First-principles data

crystal; space group; system; theory; remark; theoretical bandgap energy [eV]; experiment
Ni5Mn4; I4/mmm, No. 139; -; HISS; not the ground state; 0.00; -
Co4Ga3Pb; R-3m; -; DFT (PBEsol); -; 0.00; -
AgNCO; Pm; -; r2SCAN50; -; 5.95; -
AgUCsS3; Cmcm, No. 63; -; r2SCAN meta-GGA; -; 0.36; -
CoCl2; Fm-3m, No. 225; -; rev-vdW-DF2; not the ground state; 0.61; CoCl2 (R-3m): optical gap 3.35 eV (single crystal, charge-transfer absorption edge)
Ni7Fe2Mn5; P4/mmm, No. 123; -; HSE06 hybrid DFT; -; 0.00; -
ScPO4; P6_222, No. 180; in the AlPO4 lattice; GW (G0W0@HSE06); -; 8.27; unstrained ScPO4 (I41/amd): optical gap 7.0 eV (single crystal, excitonic)
SnRu8Zr4Ge3; Pm-3m, No. 221; in the Ti4Ru8SnGe3 lattice; r2SCAN-L; doubtful: the gap is so narrow that the bands may be crossed or inverted; 0.04; -